Computed values

[r²SCAN+rVV10] ZnCu₂As₂ (space group C2): volume = 18.2 Å³/atom
[r²SCAN+rVV10] Ga2C4N4(N2)(CN2)2 (space group Cmcm): volume = 12.1 Å³/atom
[r²SCAN+rVV10] TaMgSbO₆ (space group Pbcn): volume = 11.0 Å³/atom
[r²SCAN+rVV10] Mg₃O₂S (space group C2/m): volume = 14.0 Å³/atom
[r2SCAN] Pd₃Co₆C (space group Fmmm): volume = 12.1 Å³/atom
[r2SCAN] RhYH₆ (space group R-3m): volume = 8.2 Å³/atom
[r2SCAN] BaP₃ (space group C2/m): volume = 26.7 Å³/atom
[r²SCAN+rVV10] AlZn₃As₃ (space group P2/m): volume = 20.9 Å³/atom
[r2SCAN] Mo4Ir5Ge (space group P21/m): volume = 14.7 Å³/atom
[r²SCAN+rVV10] ordered Cs₀.₅Na₀.₅Au (space group R-3m): volume = 31.9 Å³/atom
[r²SCAN+rVV10] SnFeSe₃ (space group Cccm): volume = 24.9 Å³/atom
[r²SCAN+rVV10] Co₃NiS₄ (space group P-42m): volume = 16.2 Å³/atom
[r²SCAN+rVV10] SnMn₄Te₂ (space group I4/mmm): volume = 25.7 Å³/atom
[r2SCAN] Ba2PbWO6 (space group Fm-3m): volume = 16.4 Å³/atom
[r²SCAN+rVV10] TaAg₂SbO₆ (space group Pbca): volume = 12.7 Å³/atom
[r2SCAN] PmP₂O₆Br (space group P4₃2₁2): volume = 17.9 Å³/atom
[r²SCAN+U] PtNiCuO₄ (space group P4₁22): volume = 10.7 Å³/atom
[r2SCAN] LuBa₂O₅ (space group P2): volume = 17.2 Å³/atom
[r2SCAN] ordered Ge₀.₂₅Si₀.₇₅O₂ (space group Cc): volume = 11.8 Å³/atom
[r²SCAN+rVV10] Hf₂SiN₄ (space group Pca2₁): volume = 12.0 Å³/atom
[r2SCAN] Zr₃O (space group Cccm): volume = 17.9 Å³/atom; vs experiment: Zr3O (R-3c): volume = 17.83 Å³/atom (diffraction)
[r²SCANh] MoCuO₂ (space group R-3m): volume = 10.6 Å³/atom
[r2SCAN] WNa₄Se₄S (space group P2₁2₁2₁): volume = 27.2 Å³/atom
[r²SCAN+rVV10] V₅As₂Se₄ (space group Pnnm): volume = 17.9 Å³/atom
[r²SCAN+U] Ga₂ZnMgO₅ (space group Pna2₁), no spin: volume = 10.1 Å³/atom
[r²SCAN+U] Mg₄La₃Sb₅O₂₁ (space group C2): volume = 12.6 Å³/atom
[r2SCAN] IrMg₃O₅ (space group Pmmm): volume = 10.6 Å³/atom
[HSE06] IrScBiO₆ (space group R3): volume = 13.6 Å³/atom
[r2SCAN] TaTi₂C (space group P2₁/m), no spin: volume = 14.7 Å³/atom
[r²SCAN+rVV10] AuCuGeSe₃ (space group Cc): volume = 22.6 Å³/atom
[r2SCAN] GaMn₄V₃ (space group R-3m): volume = 13.6 Å³/atom
[r2SCAN] AuTi₂Mg (space group F-43m): volume = 17.3 Å³/atom